DFT results

rev-vdW-DF2 gives Co$_{7}$Hf$_{4}$Ge$_{6}$ (space group Im-3m) (biaxially strained by +1.5% in the (110) plane, cell otherwise fixed) a density of states within about 0.4 eV of the Fermi level of 0.510 states/eV per atom. LDA gives HfSnS4 (space group C2/m) (remark: doubtful) a density of states within about 0.2 eV of the Fermi level of 0.112 states/eV per atom. PBE gives Sr (space group Fm-3m) a density of 2.662 g/cm³, a mean distance to the nearest neighbour of 4.260 Å, a lattice constant a of 6.024 Å and a mean distance from the Sr site to its 12 nearest neighbours of 4.260 Å. Experimentally, it has a density of 2.58 g/cm³ (fcc, 298 K, uncertain) and a = 6.085 Å (fcc, 298 K). PBEsol gives WC (space group F-43m) a volume of 12.7 Å³ per atom. Experiment gives WC (P-6m2) a volume of 10.38 Å³/atom (diffraction). PBEsol predicts that CdZn3S2Se2 (space group P3m1) has an energy of formation of -0.68 eV per atom. revTPSS predicts that an atomically thin sheet of ordered Sn$_{0.5}$Ge$_{0.5}$Se (isotropic in-plane strain of +1%) has a computed band gap of 1.05 eV. r2SCAN gives MoMnCo$_{2}$O$_{8}$ (space group C2/m) a computed gap between filled and empty bands at the mesh's k-points, which can be wider than the band gap (0 if under 0.1 eV) of 0.12 eV. GFN1-xTB (tight binding) predicts that ordered Sn$_{0.375}$Ge$_{0.625}$ (space group Pm) (external pressure of 0.5 GPa) has a volume of 27.0 Å³ per atom.